Task: estimate the PBEsol+D3(BJ) result for antifluorite Li2S (Fm-3m).
Answer: theoretical largest spacing between adjacent energy levels near the Fermi level 4.122 eV and theoretical gap between the highest occupied and lowest unoccupied levels 4.122 eV

Task: estimate the PBE+D3 result for a neutral As-on-Al antisite (next to 1 As and 3 P) in Al2PAs (R3m) (28-atom cell).
Answer: theoretical largest spacing between adjacent energy levels near the Fermi level 0.678 eV and theoretical gap between the highest occupied and lowest unoccupied levels 0.678 eV

Q: What does GGA-PBEsol give for ZnBeSe2 (P3m1)?
A: The theoretical largest spacing between adjacent energy levels near the Fermi level is 2.191 eV and the theoretical gap between the highest occupied and lowest unoccupied levels is 2.191 eV.

Task: estimate the HSE06 hybrid DFT result for a neutral Ti vacancy in Ba2ZrTiO6 (P4mm) (40-atom cell).
Answer: theoretical largest spacing between adjacent energy levels near the Fermi level 3.101 eV, theoretical gap between the highest occupied and lowest unoccupied levels 0.181 eV, net magnetic moment of the simulation cell (spin only) 4 Bohr magnetons and maximum atom-resolved spin moment 0.588 Bohr magnetons
Measurements on undoped Ba2ZrTiO6 (alloy, Pm-3m) find a band gap of 3.3 eV (diffuse reflectance).

Task: estimate the GGA-PBEsol result for rubidium substituting for cesium in cubic perovskite CdCsF3 (1 out of 8).
Answer: theoretical largest spacing between adjacent energy levels near the Fermi level 3.135 eV and theoretical gap between the highest occupied and lowest unoccupied levels 3.135 eV

Q: What does GGA-PBE give for Al3Ga2YN6 (Cm)?
A: The theoretical largest spacing between adjacent energy levels near the Fermi level is 2.321 eV and the theoretical gap between the highest occupied and lowest unoccupied levels is 2.321 eV.

Q: What does GGA-PBEsol give for YSi2TaO8 (I-4m2)?
A: The theoretical largest spacing between adjacent energy levels near the Fermi level is 3.477 eV and the theoretical gap between the highest occupied and lowest unoccupied levels is 3.477 eV.

Q: What does PBE+U give for Cu2O (Pn-3m)?
A: The theoretical largest spacing between adjacent energy levels near the Fermi level is 0.690 eV and the theoretical gap between the highest occupied and lowest unoccupied levels is 0.690 eV.
As measured, Cu2O (Pn-3m) has a band gap of 2.17 eV (cuprite).

Task: estimate the HSE06@PBE result for HfSiC2 (R3m).
Answer: theoretical largest spacing between adjacent energy levels near the Fermi level 2.096 eV and theoretical gap between the highest occupied and lowest unoccupied levels 2.096 eV

Q: What does HSE06@PBE give for a neutral vacancy on the oxygen sublattice in HfOS (P213) (24-site supercell) (remark: doubtful)?
A: The theoretical largest spacing between adjacent energy levels near the Fermi level is 1.873 eV.

Task: estimate the DFT-LDA result for neutral interstitial selenium in 3R-GaSe (28-site supercell).
Answer: theoretical largest spacing between adjacent energy levels near the Fermi level 0.447 eV and theoretical gap between the highest occupied and lowest unoccupied levels 0.447 eV
When undoped GaSe (R3m) is measured, the band gap is 2.0 eV.

Q: What does B3LYP give for a neutral vacancy on the oxygen sublattice (site 2 of 3) in TiMgO3 (P-1) (30-site supercell)?
A: The theoretical largest spacing between adjacent energy levels near the Fermi level is 3.481 eV and the theoretical gap between the highest occupied and lowest unoccupied levels is 1.931 eV.
As measured, undoped TiMgO3 (R-3) has a band gap of 3.7 eV (298 K).